Simulation summary

Calculations on InRu2Hf in Immm with PBEsol+DMFT yield a maximum PM-phase persistent d-shell moment of 0.141 μB, a largest instantaneous d-shell magnetic moment of 1.457 μB and a quasiparticle mass renormalisation of 1.153.
Calculations on Mn3Ti2Y in P4/mmm with PET-OMat-S (machine-learned potential) yield a Hill shear modulus of 39.01 GPa, an isotropic Young's modulus in the Voigt–Reuss–Hill (VRH) scheme of 100.1 GPa, a c11 of 142.9 GPa, a c12 of 45.38 GPa, a c13 of 51.57 GPa and a c33 of 112.9 GPa.
Calculations on SnZrTiC in P63mc with r2SCAN meta-GGA yield a ρ_calc of 6.797 g cm⁻³, a mean nearest-neighbor separation of 2.397 Å, a lattice parameter along the a axis of 3.274 Å, a unit-cell edge length c of 14.20 Å and an average distance from the Ti site to its 3 nearest neighbors of 2.166 Å.
With PET-MAD-S 1.6 (machine-learned potential), we obtain for ordered Cd0.5Zn0.5Se0.25S0.75 in C2 a Hill shear modulus of 23.07 GPa, an isotropic Young's modulus in the Voigt–Reuss–Hill (VRH) scheme of 61.79 GPa, a VRH Poisson's ratio of 0.339, an isotropic aggregate VP of 4.452 km/s, a polycrystalline transverse sound velocity of 2.196 km/s and a Debye temperature from elastic constants of 258.0 K.
Calculations on chalcopyrite GaCuTe2 in I-42d with r2SCAN meta-GGA (remark: doubtful) yield an ε(0) of 13.6.
With TASK, we obtain for Ga2Na2O2SSe in Pm ((001) biaxial strain, ε = +1%) a computed bandgap of 4.25 eV.
Calculations on NiMoSi2 in Cm with MVS yield a D(E) averaged from about 0.2 eV below to about 0.2 eV above EF of 0.505 states/eV per atom and a ⟨vF⟩ of 2.875 10⁵ m/s.
Calculations on InNbTi2 in Fm-3m with PET-OMat-S (machine-learned potential) yield a formation energy per atom of -0.11 eV atom⁻¹.
With r2SCAN meta-GGA, we obtain for wurtzite AlAs in P63mc a Hill shear modulus of 43.92 GPa, an isotropic Young's modulus in the Voigt–Reuss–Hill (VRH) scheme of 110.6 GPa, a total energy per atom referenced to the zinc-blende (B3) structure of 6.45 meV per atom, a VRH Poisson's ratio of 0.259 and a Vickers hardness HV from an empirical formula of 6.633 GPa. Measurements on AlAs (F-43m) find a shear modulus of 44 GPa, a Young's modulus of 116 GPa and a microindentation hardness of 4.8 GPa. Measurements on AlAs (zincblende, F-43m) find a Poisson's ratio of 0.3.
Calculations on LiK2Sb in F-43m with optB88-vdW yield a harmonic average of the effective mass of holes over crystal directions of 0.391 m_0.
Calculations on cubic BaFeO3 in Pm-3m (-1.2% biaxial strain in the (111) plane) with r2SCAN meta-GGA yield an average volume per atom of 12.0 A^3/atom. When unstrained BaFeO3 (R3m) is measured, the volume is 13.08 Å³/atom (293 K, diffraction).
With LDA+SOC, we obtain for InNiCoMn in F-43m a magnetization M of 1.20 μ_B/atom.
With MS2, we obtain for BiBaNa in F-43m a me* of 0.17 m_0.
Calculations on TaVC in P21/m with DFT (PBEsol) (remark: without LO-TO splitting) yield a highest optical phonon frequency at Γ of 711 cm⁻¹.
Calculations on ZnBeTeS in Cm with GLLB-SC (remark: doubtful) yield a harmonic average of the effective mass of holes over crystal directions of 0.349 m_0.
With HSE06 hybrid DFT, we obtain for ordered Sn0.25Ge0.25Si0.5O2 in P2/m a computed bandgap of 4.53 eV.
Calculations on VTi5C3 in P31m with HSE06 hybrid DFT yield a computed bandgap of 0.00 eV.
With HSE06 hybrid DFT, we obtain for MgZn2Cd4O7 in Imm2 a computed bandgap of 1.59 eV.
Calculations on MgZr3Ti2 in P4/mmm with r2SCAN+SOC yield a D(E) averaged from about 0.2 eV below to about 0.2 eV above EF of 1.008 states/eV per atom.
Calculations on Ge3C4 in R3m with PET-OMat-S (machine-learned potential) yield an average volume per atom of 11.9 A^3/atom.
With DFT (PBEsol), we obtain for ZnNa4P2 in R-3m a B0 of 26 GPa.
Calculations on NaCaP in F-43m with DFT-LDA yield a B0 of 43 GPa.
With DFT (PBEsol), we obtain for Al2Mg6Ba in P4/mmm a B0 of 38 GPa.
Calculations on SnCd2Rb2Te4 in C2/m (with the lattice vectors of Cs2Cd2SnTe4) with r2SCAN meta-GGA yield a mean nearest-neighbor separation of 3.104 Å and an average distance from the Rb site to its 14 nearest neighbors of 4.220 Å.
With rev-vdW-DF2, we obtain for ordered Ti2P0.5As0.5Bi in P2/m a D(E) averaged from about 0.2 eV below to about 0.2 eV above EF of 0.682 states/eV per atom.
With SevenNet-l3i5 (machine-learned potential), we obtain for ordered Ga0.5Al0.5BN2 in Cm a Debye temperature from elastic constants of 776.1 K.
With CHGNet 0.3.0 (machine-learned potential), we obtain for Mg2CaN2 in P-3m1 (uniaxial [0001] strain of -2.25%) a strain energy of 1.966 meV per atom and an applied uniaxial stress (σ > 0 for tension) of -1.856 GPa.
With TM, we obtain for Cd2HgBe2S5 in R3m a formation energy per atom of -0.56 eV atom⁻¹.
Calculations on CaY2Au3 in P4/mmm with r2SCAN meta-GGA yield a lattice parameter along the a axis of 3.591 Å, a unit-cell edge length c of 10.84 Å, a ρ_calc of 9.610 g cm⁻³, a mean nearest-neighbor separation of 3.072 Å and a mean Au–neighbor distance (13 nearest neighbors) of 3.285 Å.
Calculations on NaHS in P21/m with DFT-LDA yield an average volume per atom of 15.7 A^3/atom.
With r2SCAN+D3(BJ), we obtain for PtHf2S5Se in P3m1 (+2% strain along [1-100], no Poisson relaxation) a computed smallest direct gap of 1.581 eV.
With r2SCAN meta-GGA, we obtain for ordered CsNa0.5Li0.5ZnO2 in Cm (remark: without LO-TO splitting) a highest optical phonon frequency at Γ of 614 cm⁻¹.